When zirconium silicon sulfide in P4/nmm, tetragonal is calculated with revPBE+D3, the bulk modulus is 145 GPa. When it is measured, the bulk modulus is 141 GPa (tetragonal PbFCl-type, high-pressure synchrotron XRD).
We ran RPBE on Ba6BiB3S12 in P21/c (remark: it relaxed far from the starting structure) and found that its volume is 28.2 Å³/atom. Measurements on Ba6BiB3S12 (P21/c) find a volume of 25.68 Å³/atom (293 K, diffraction).
When cubic perovskite barium metatitanate is calculated with vdW-DF-cx, the bulk modulus is 178 GPa. In experiments on it, the bulk modulus is 200 GPa (cubic perovskite).
When bcc elemental tantalum (r²SCAN-relaxed geometry) is calculated with RPA, the bulk modulus is 200 GPa. Experimentally, it has a bulk modulus of 196.3 GPa (bcc, polycrystal, 298 K).
We ran revPBE+D3 on diamond (carbon) and found that its static dielectric constant is 5.8. As measured, it has a static permittivity of 5.5 (diamond, undoped).
When layered VLiO₂ in R3̄m, rhombohedral is calculated with B3LYP, the Debye temperature is 659 K.
When orthorhombic caesium lead bromide in Pnma, orthorhombic is calculated with r2SCAN0, the volume is 40.3 Å³/atom. Experiment gives it a volume of 39.83 Å³/atom (diffraction).
We ran BLYP, Reuss's bound, as under hydrostatic pressure on NiSO4·H2O in C2/c and found that its bulk modulus is 52 GPa. When it is measured, the bulk modulus is 60 GPa (monoclinic kieserite type (alpha), high-pressure crystallography).